When Pb2GeSiO8 (space group Pmmm) is calculated with GGA-PBE, the volume per atom is 11.9 Å^3/atom.

Experiment gives BPO4 (I-4) a volume of 10.38 Å³/atom (diffraction). When cristobalite-like BPO₄ is calculated with DFT-LDA, the volume per atom is 10.3 Å^3/atom.